{"compound": "CsHBr2", "space_group": "I4/mcm, tetragonal", "method": "DFT (r2SCAN)", "theoretical direct band gap [eV]": 5.247}
{"compound": "ordered BaZn3.5Cd0.5", "space_group": "P-4m2, tetragonal", "system": "uniaxial strain ∥ [110]: +1%", "method": "DFT (r2SCAN)", "mean ε_trans [%]": -0.509}
{"compound": "GdRu2GeSi", "space_group": "I4mm", "method": "SevenNet-0 (machine-learned potential)", "remark": "without LO-TO splitting", "maximum zone-center phonon frequency (no LO-TO splitting) [cm^-1]": 341}
{"compound": "Nb2Co3Cu", "space_group": "R-3m, rhombohedral", "method": "SevenNet-0 (machine-learned potential)", "remark": "without LO-TO splitting", "maximum zone-center phonon frequency (no LO-TO splitting) [cm^-1]": 324}
{"compound": "C10H7F2N3O", "space_group": "P-1, triclinic", "system": "pressure: 1.5 GPa", "method": "r²SCAN+rVV10", "remark": "doubtful", "CBM effective mass [m_0]": 8.62}
{"compound": "Na2Sn2O5", "space_group": "C2/m, monoclinic", "method": "DFT-PBEsol", "remark": "doubtful", "hole effective mass mh* harmonically averaged over directions [m_0]": 3.213}
{"compound": "ZrNbSe4", "space_group": "P2/m, monoclinic", "system": "uniaxial strain ∥ [001]: -1.5%", "method": "DFT (LDA)", "average DOS within approximately ±0.2 eV of the Fermi level [states/eV per atom]": 0.456}
{"compound": "Nb4V4Ru4Al3Ga", "space_group": "P-43m", "method": "DFT-PBEsol", "average DOS within approximately ±0.4 eV of the Fermi level [states/eV per atom]": 0.535, "spin polarization around the Fermi energy [%]": 4.17, "maximum spin magnetic moment on a single atom [μB]": 1.962}
{"compound": "NbPtS2Te2", "space_group": "P2/m", "method": "vdW-DF-cx", "average DOS within approximately ±0.2 eV of the Fermi level [states/eV per atom]": 0.553}
{"compound": "W3Ta7", "space_group": "C2/m", "system": "on the lattice of Nb3Ta7", "method": "BEEF-vdW", "average DOS within approximately ±0.2 eV of the Fermi level [states/eV per atom]": 1.041}
{"compound": "Cd2GeSe4", "space_group": "Ama2, orthorhombic", "method": "PET-OMAD-S (machine-learned potential)", "shear sound speed (polycrystalline) [km s⁻¹]": 1.317, "θD^el [K]": 147.7}
{"compound": "full-Heusler TiRu2Si", "system": "uniaxial strain ∥ [110]: +0.5%", "method": "DFT (LDA)", "theoretical band-gap energy [eV]": 0.00, "experiment": "unstrained TiRu2Si (Fm-3m): band gap 0.24 eV (polycrystal)"}
{"compound": "Cr2Fe5Pd3", "space_group": "P2/m", "system": "+1.12% shear strain between [001] and [010]", "method": "DFT (r2SCAN)", "remark": "doubtful: the cells may be in different spin or electronic states, so their differences needn't come from the stated change", "average DOS within approximately ±0.2 eV of the Fermi level [states/eV per atom]": 0.796, "spin polarization around the Fermi energy [%]": -1.33, "maximum spin magnetic moment on a single atom [μB]": 3.192, "E(ε) − E(0) [meV per atom]": 139.7}
{"compound": "orthorhombic LaTiO3", "system": "uniaxial strain ∥ [001]: +0.8%", "method": "PBEsol+DMFT", "maximum PM-phase persistent d-shell moment [μB]": 0.455, "largest equal-time local magnetic moment of any d shell [μB]": 1.349, "quasiparticle mass enhancement": 1.884}
{"compound": "C8H10", "space_group": "Pbca, orthorhombic", "system": "-1.5% (100) biaxial strain", "method": "HSE06+D3", "theoretical direct band gap [eV]": 7.119}
{"compound": "Sr2LuSbO6", "space_group": "C2/m, monoclinic", "method": "HSE06+BSE", "remark": "doubtful", "ground-state direct-exciton binding energy [eV]": 0.671, "n_BSE(589 nm)": 1.974}